DFT results

With WC, we obtain for wurtzite germanium carbide (external pressure of 1.5 GPa) a m_e* of 0.33 mₑ.

With PBEsol, we obtain for Pb3SnTe4 (Pm-3m) a Voigt–Reuss–Hill shear modulus of 28.24 GPa, a polycrystalline Young's modulus (Hill) of 70.36 GPa, a maximum zone-centre vibrational frequency of the computational cell of 86.56 cm⁻¹, an excess enthalpy over a mechanical mixture of Fm-3m PbTe and Fm-3m SnTe of 5.197 meV atom⁻¹, a Hill-averaged Poisson ratio of 0.246 and a polycrystalline longitudinal sound velocity of 3.248 km/s.

Calculations on rock salt hafnium nitride (+1.2% isotropic strain within the (110) plane) with PET-MAD-S 1.6 (machine-learned potential) yield an atomic volume of 12 Å3/atom. Measurements on unstrained HfN (Fm-3m) find a volume of 11.53 Å³/atom (diffraction).

Calculations on AgIr (P-6m2) with PBEsol yield an atomic volume of 15 Å3/atom.

With PBE, we obtain for GaAlN2 (R-3m) an atomic volume of 9 Å3/atom.

With PBE, we obtain for aluminum (Al) a calculated energy gap of 0.0 eV. Experiment gives it a band gap of 0 eV (a metal, no gap).

Calculations on Co3Li2NaO6 (C2/m) with PBE yield an atomic volume of 9 Å3/atom.

Calculations on Cu2BaSe2 (I4/mmm) (-1.5% isotropic strain within the (001) plane) with r²SCAN yield a m_e* of 0.24 mₑ.